DFT results

ScInGa2O6 [R3] by PBEsol -> unit cell dimension a 5.221 Å, c 13.79 Å, density 6.051 g/cc, average distance from each atom to its closest neighbor 1.970 Å, minimum first-shell coordination distance d_min of Sc 2.065 Å, distance from scandium to the furthest atom in its first coordination sphere 2.171 Å
Bi3SbTe6 [R3m], -2% biaxial strain in the (0001) plane by MACE-MPA-0+D3(BJ) (machine-learned potential) -> mean atomic volume 32.7 Å³/atom
NbZr2O6 [P-3m1] by PBE -> heat of formation -3.02 eV atom⁻¹
LiNbO2 [P6_3/mmc], +1% biaxial strain in (0001), no Poisson relaxation by PBE -> static k value 16.9
PtNi3Si4 [Pm] by LDA -> near-Fermi-level density of states (DOS, window half-width ≈ 0.2 eV) 0.285 states/eV per atom
Pb3C2Ge [P3m1], at p = 2 GPa by LDA -> mean atomic volume 20.0 Å³/atom
ordered Mo0.25W0.75Te2 [Imm2], -0.75% uniaxial deformation along [001] by rev-vdW-DF2 -> ΔE vs. the undeformed cell 0.588 meV per atom, tension-positive uniaxial stress -0.953 GPa
cubic BaSnO3 by LAK -> bulk modulus B 157 GPa [experimental value: bulk modulus = 178 GPa (cubic perovskite, powder, high-pressure x-ray diffraction)]
ZnTe [F-43m], -3% biaxial strain in the (110) plane, other dimensions held by PBE (remark: without LO-TO splitting) -> highest phonon wavenumber at q = 0 (without LO–TO splitting) 190 cm⁻¹ [experimental value: unstrained ZnTe (zinc blende, F-43m): highest zone-centre phonon = 177 cm⁻¹ (single crystal, 300 K, off-resonance Raman)]
Ti3Nb3Al2C4 [P-3m1], (0001)-plane biaxial strain: +1% by rSCAN -> near-Fermi-level density of states (DOS, window half-width ≈ 0.4 eV) 0.309 states/eV per atom, ΔE vs. the undeformed cell 3.214 meV per atom, average in-plane stress (tensile positive) 4.076 GPa
Pb2ZrTiO6 [I4mm], +1.6% uniaxial strain along [001] by PBEsol -> mean lateral strain ε_lat -0.392 %
HfTi6N7 [I4/mmm], +2% biaxial strain in the (001) plane by PBEsol -> calculated Eg 0.00 eV
L12 NbZn3 by WC -> near-Fermi-level density of states (DOS, window half-width ≈ 0.2 eV) 0.338 states/eV per atom, mean Fermi velocity ⟨vF⟩ 5.556 10⁵ m/s, G_Hill 86.49 GPa, Hill-averaged Young's modulus 216.5 GPa, C11 222.9 GPa, C12 106.2 GPa
InSc3N4 [Pmm2] by PBE -> directionally averaged hole effective mass (harmonic mean) 0.415 m₀
PbV2O6 [C2/m], (001)-plane biaxial strain: +1.5% by HSE06 -> calculated direct band gap 3.359 eV [experimental value: unstrained PbV2O6 (Pnma): band gap = 2.6 eV]
YScAlN3 [P3m1] by GW (G₀W₀@LDA) -> calculated Eg 1.23 eV